Computed values

| crystal | symmetry | theory | result | experiment |
|---|---|---|---|---|
| NiKC13NF4 | P1 | HSE06 hybrid DFT | calculated direct band gap 0.31 eV | - |
| GeV2O4 | Fd-3m | HSE06 hybrid DFT | calculated direct band gap 1.96 eV | - |
| ordered Sn0.25Si0.75 | P-3 | r2SCAN meta-GGA | theoretical density 3.58 g/cm^3; energy relative to competing phases 104 meV atom⁻¹; cohesive energy Ec 4.21 eV per atom; density of states at the Fermi level 0.09 per eV per atom | - |
| Ir3BSb | P1 | r2SCAN+rVV10 | formation energy -0.14 eV per atom | - |
| EuTa2S6 (europium tantalum sulfide) | C2/c | r2SCAN meta-GGA | V/N 22.4 Å3/atom | - |
| Rh-Cu-Al compound Rh3CuAl4 | P4/mmm | r2SCAN meta-GGA | magnetic moment 0.00 μ_B/atom | - |
| marcasite-type NiSe2 | Pnnm | r2SCAN meta-GGA | theoretical density 6.43 g/cm^3; energy relative to competing phases -32 meV atom⁻¹; cohesive energy Ec 3.56 eV per atom | density 6.73 g/cm³ (marcasite, from X-ray cell) |
| Mn3OsB (manganese osmium boride) | P4mm | r2SCAN meta-GGA | formation energy 0.20 eV per atom | - |
| WO3 | P4/nmm | HSE06 hybrid DFT | V/N 13.9 Å3/atom | volume 13.83 Å³/atom (diffraction) |
| perovskite TiYO3 | - | r2SCANh | electronic band gap (r2SCANh hybrid meta-GGA) 1.45 eV; offset of the lowest direct bandgap above the fundamental bandgap with the r2SCANh hybrid functional 0.08 eV | band gap 0.6 eV (single crystal, 4 K, absorption onset) |
| Nb-Fe-Pd compound Nb5Fe4Pd | C2/m | DFT (PBEsol) | largest atom-resolved magnetic moment 1.62 μ_B; Js 0.35 T; magnitude of the spin polarization at the Fermi level 15 %; energy change from FM to the most stable non-FM ordering 7 meV per magnetic atom | - |
| Ca2C | P42/mnm | r2SCAN+rVV10 | theoretical density 2.15 g/cm^3; energy relative to competing phases 385 meV atom⁻¹; cohesive energy Ec 3.83 eV per atom; density of states at the Fermi level 0.17 per eV per atom | - |
| B2O3 | Cmcm | r2SCAN+rVV10 | theoretical density 2.44 g/cm^3; cohesive energy Ec 6.77 eV per atom | B2O3 (amorphous): density 1.81 g/cm³ (quenched glass); B2O3 (phase not stated): cohesive energy 748.81 kcal/mol (single crystal, 0 K) |
| Cr2Se2IBr | P3m1 | HSE06 hybrid DFT | calculated E_gap 1.10 eV | - |
| Ni3RuSb3 | P21/c | r2SCAN+rVV10 | magnetic moment 0.00 μ_B/atom | - |
| Al2RuO5 (aluminum ruthenium oxide) | Pnnm | r2SCAN meta-GGA | calculated direct band gap 0.19 eV | - |